Crystal	Symmetry	System	Theory	Remark	Result	experiment
Mg2Sc2SbN5	P-1	-	r2SCAN+rVV10	-	calculated band gap 2.12 eV	-
trigonal Mg2PI	P-3m1	start: r²SCAN	GW (G₀W₀@r2SCAN)	-	calculated band gap 3.79 eV	-
trigonal W12Te2Se11S11	P31m	(0001)-oriented surface	r2SCAN+D4	-	surface energy σ 0.17 J/m2	-
hexagonal ruthenium diboride (RuB2)	P63/mmc	-	r²SCAN	-	B0 307 GPa	RuB2 (Pmmn): bulk modulus 281 GPa (X-ray diffraction under pressure)
monoclinic Li6NaRbSi8O20	P2/m	-	r2SCAN+rVV10	-	cell volume per atom 12.6 Å³/atom	-
tetragonal Zr19N20	I4/m	(001)-oriented surface	r²SCAN	-	surface energy σ 1.54 J/m2	-
cubic Mn2Gd2O7	Fd-3m	(211)-oriented surface	r²SCAN	-	surface energy σ 1.78 J/m2	-
tetragonal SnHgAs2	P-4m2	face: (0 0 1)	r2SCAN+rVV10	-	A({001})/A_total from the Wulff construction 42 %	-
orthorhombic AlNi5Co4	Cmmm	(131)-oriented surface	r²SCAN	-	surface energy σ 2.39 J/m2	-
monoclinic MoBi23Se30S6	Cm	-	r2SCAN+rVV10	the magnetic order is undecided	largest site-resolved magnetic moment 2.02 μ_B; saturation magnetization 0.02 T; magnetic energy difference ΔE = E_other − EFM (lowest-energy other order) -1 meV per magnetic atom	-
triclinic V7TaLu3SiO24	P1	-	HSE06	-	signed distance to the hull of all other phases (positive above) 101 meV atom⁻¹	-
orthorhombic cadmium orthoborate (Cd3(BO3)2)	Pnnm	H interstitial defect (H_i)	the study of a defect (r2SCAN, against HSE06's band edges)	-	defect formation energy for a midgap Fermi level, minimized over the allowed atomic chemical potentials 0.45 eV	-
tetragonal ScLu4Gd3H8O8	P-4	-	HSE06	-	calculated smallest valence-to-conduction band separation at the same k-point 4.47 eV; calculated Eg^SOC 4.17 eV	-
hexagonal AgLa3SiSe7	P63	-	r2SCAN+rVV10	-	minimum energy separation to the next conduction band for states near the CBM 0.37 eV; lightest principal electron mass 0.69 m0; effective electron mass mn* in the direction of largest mass 1.36 m0; magnitude of the exchange splitting of the conduction band edge 0.00 eV; energy of the next band above the CBM at the same k-point, relative to the CBM 0.57 eV; smallest separation ΔE_min to the next band for near-edge hole states 0.00 eV	-
cubic CdRh2Co	Fm-3m	-	r²SCAN	-	B0 183 GPa	-
G-phase Ni16Sc6Si7	-	-	r²SCAN	-	cell volume per atom 12.6 Å³/atom	-
orthorhombic CoYSi2	Cmcm	-	r²SCAN	-	calculated band gap 0.00 eV	-
orthorhombic AlLi3O3	C2221	-	r²SCAN	-	magnetic moment per atom 0.00 μB/atom	-
Mo12FeSi3	Pmmm	-	r²SCAN	-	magnetic moment per atom 0.00 μB/atom	-
hexagonal NiZr6Sb2	P-62m	-	r²SCAN	-	cell volume per atom 21.4 Å³/atom	-
monoclinic WCuGdKO6	P21	-	HSE06	-	largest site-resolved magnetic moment 6.86 μ_B; saturation magnetization 0.00 T; magnetic energy difference ΔE = E_other − EFM (lowest-energy other order) -3 meV per magnetic atom	-
corundum-type indium sesquioxide	-	-	r²SCAN	-	cell volume per atom 12.8 Å³/atom	volume 12.61 Å³/atom (diffraction)
MgAu2SnO4	C2/c	-	HSE06	-	cell volume per atom 13.4 Å³/atom	-
orthorhombic SnSr4NaSe3S	Pmmn	-	r²SCAN	-	shear modulus 22 GPa; elastic modulus 56 GPa	-